Simulation summary

According to DFT-PBEsol, AsCl3Sr3 in Pm-3m, No. 221 has a crystal density of 3.386 g/cm3, an average nearest-neighbour interatomic distance of 3.008 Å, an a of 6.017 Å and an average distance from the As site to its 6 nearest neighbors of 3.008 Å.
According to DFT-PBEsol, Al6PNAs4 in Pmm2 has a crystal density of 3.523 g/cm3, an average nearest-neighbour interatomic distance of 2.245 Å, an a of 3.832 Å, a b of 11.66 Å and a lattice constant c of 5.344 Å.
At the DFT-PBEsol level, magnesium aluminium oxide spinel shows a crystal density of 3.544 g/cm3, an average nearest-neighbour interatomic distance of 1.927 Å, an a of 8.109 Å and an average distance from the Al site to its 6 nearest neighbors of 1.924 Å. Experiment gives it a density of 3.6 g/cm³ and a = 8.08 Å (fcc, 298 K).
According to DFT-PBE, GeO4V in Cmmm, No. 65 has a crystal density of 5.224 g/cm3, an average nearest-neighbour interatomic distance of 1.916 Å, an a of 6.409 Å, a b of 6.446 Å, a lattice constant c of 2.886 Å and an average distance from the V site to its 6 nearest neighbors of 1.939 Å.
According to DFT-PBE, rock-salt ZrC in Fm-3m has a crystal density of 6.561 g/cm3, an a of 4.710 Å and an average distance from the Zr site to its 6 nearest neighbors of 2.355 Å. Measurements on it find a density of 6.7 g/cm³ (fcc) and a = 4.687 Å (NaCl type).
According to DFT-PBEsol, Li2MnF6 (lithium hexafluoromanganate(IV)) in P-31m, No. 162 has a crystal density of 3.461 g/cm3, an average nearest-neighbour interatomic distance of 1.861 Å, an a of 4.831 Å, a lattice constant c of 4.339 Å and a smallest separation between any manganese atom and another atom of 1.816 Å.
At the DFT-PBEsol level, TaWAs4 in Cmmm shows a crystal density of 11.45 g/cm3, an average nearest-neighbour interatomic distance of 2.751 Å, an a of 4.779 Å, a b of 8.439 Å, a lattice constant c of 4.778 Å and an average distance from the As site to its 10 nearest neighbors of 2.784 Å.
At the DFT-PBE level, Tl2Ga2SeTe3 in Pma2 shows a crystal density of 6.704 g/cm3, an average nearest-neighbour interatomic distance of 2.814 Å, an a of 6.818 Å, a b of 8.589 Å and a lattice constant c of 8.543 Å.
According to DFT-PBEsol, Cu3PSb in Pmm2 has a crystal density of 6.909 g/cm3, an average nearest-neighbour interatomic distance of 2.368 Å, an a of 3.128 Å, a b of 3.878 Å, a lattice constant c of 6.804 Å and an average distance from the Sb site to its 6 nearest neighbors of 2.655 Å.
At the DFT-PBE level, LaO6SbTi2 in R3, No. 146 shows a crystal density of 5.802 g/cm3, an average nearest-neighbour interatomic distance of 2.071 Å, an a of 5.683 Å, a lattice constant c of 13.89 Å and an average distance from the Ti site to its 6 nearest neighbors of 2.055 Å.
According to DFT-PBE, O3-type NaCrS2 in R-3m has a crystal density of 3.195 g/cm3, an average nearest-neighbour interatomic distance of 2.540 Å, an a of 3.588 Å, a lattice constant c of 19.45 Å and an average distance from the S site to its 3 nearest neighbors of 2.435 Å. Experimentally, NaCrS2 (R-3m) has a density of 3.3 g/cm³ (caswellsilverite, calculated from cell, X-ray) and a = 3.554, c = 19.492 Å (300 K, diffraction).
According to DFT-r2SCAN, AlIn2O6Sc in P-6m2, No. 187 has a crystal density of 5.566 g/cm3, an average nearest-neighbour interatomic distance of 2.001 Å, an a of 3.362 Å, a lattice constant c of 12.11 Å and an average distance from the In site to its 6 nearest neighbors of 2.203 Å.
According to DFT-PBE, CaHgIn10 in P6/mmm, No. 191 has a crystal density of 6.374 g/cm3, an average nearest-neighbour interatomic distance of 3.220 Å, an a of 6.127 Å, a lattice constant c of 11.13 Å and an average distance from the Hg site to its 6 nearest neighbors of 3.538 Å.
According to rVV10, GeGa4Te7 in P-3m1 has a crystal density of 6.078 g/cm3, an average nearest-neighbour interatomic distance of 2.861 Å, an a of 4.177 Å, a lattice constant c of 22.51 Å and an average distance from the Ga site to its 6 nearest neighbors of 2.944 Å.
According to DFT-PBE, Ge3V5 in I4/mcm, No. 140 has a crystal density of 7.034 g/cm3, an average nearest-neighbour interatomic distance of 2.501 Å, an a of 9.587 Å, a lattice constant c of 4.856 Å and a mean first-shell distance at the V site of 2.706 Å. Experiment gives it a = 9.566, c = 4.841 Å (polycrystal, powder X-ray diffraction).
At the DFT-PBEsol level, C4Hf3PSc2 in R3m, No. 160 shows a crystal density of 8.796 g/cm3, an average nearest-neighbour interatomic distance of 2.309 Å, an a of 3.301 Å, a lattice constant c of 42.28 Å and an average distance from the P site to its 6 nearest neighbors of 2.626 Å.
At the DFT-PBEsol level, FeSi (iron monosilicide) in Fm-3m, No. 225 (remark: not the ground state) shows a crystal density of 5.563 g/cm3, an average nearest-neighbour interatomic distance of 2.322 Å, an a of 4.645 Å and a smallest separation between any iron atom and another atom of 2.322 Å. As measured, FeSi (P213) has a density of 6.1 g/cm³.
At the DFT-PBE level, O10Ta3V in Pmm2, No. 25 shows a crystal density of 7.196 g/cm3, an average nearest-neighbour interatomic distance of 1.892 Å, an a of 3.789 Å, a b of 7.411 Å, a lattice constant c of 6.194 Å and an average distance from the V site to its 5 nearest neighbors of 1.884 Å.
At the DFT-PBEsol level, HfO6Pb2Sn in I4/m, No. 87 shows a crystal density of 9.901 g/cm3, an average nearest-neighbour interatomic distance of 2.176 Å, an a of 5.729 Å, a lattice constant c of 8.255 Å and an average distance from the Sn site to its 6 nearest neighbors of 2.063 Å.
At the DFT-PBE level, fcc iridium shows a crystal density of 22.11 g/cm3, an average nearest-neighbour interatomic distance of 2.733 Å, an a of 3.865 Å and an average distance from the Ir site to its 12 nearest neighbors of 2.733 Å. When Ir (Fm-3m) is measured, the density is 22.4 g/cm³ (fcc, 293 K) and a = 3.839 Å (293 K).
At the DFT-r2SCAN level, TlAlPAs in R3m shows a crystal density of 5.573 g/cm3, an average nearest-neighbour interatomic distance of 2.484 Å, an a of 4.132 Å, a lattice constant c of 40.77 Å and an average distance from the Tl site to its 4 nearest neighbors of 2.608 Å.
According to DFT (LDA), β-quartz silicon(IV) oxide has a crystal density of 2.482 g/cm3, an average nearest-neighbour interatomic distance of 1.599 Å, an a of 5.026 Å, a lattice constant c of 5.512 Å and a smallest separation between any silicon atom and another atom of 1.599 Å. In the lab, SiO2 (P6222) shows a density of 2.533 g/cm³ (β-quartz) and a = 5.01, c = 5.446 Å (β-quartz).
At the DFT-PBEsol level, NaAs in F-43m shows a crystal density of 2.412 g/cm3, an average nearest-neighbour interatomic distance of 2.797 Å, an a of 6.460 Å and a smallest separation between any sodium atom and another atom of 2.797 Å.
At the DFT-PBE level, AlN in F-43m shows a crystal density of 3.190 g/cm3, an average nearest-neighbour interatomic distance of 1.906 Å, an a of 4.403 Å and a smallest separation between any aluminum atom and another atom of 1.906 Å. As measured, it has a = 4.38 Å (zincblende, metastable polytype). As measured, AlN (P63mc) has a density of 3.3 g/cm³ (ceramic, 99% purity).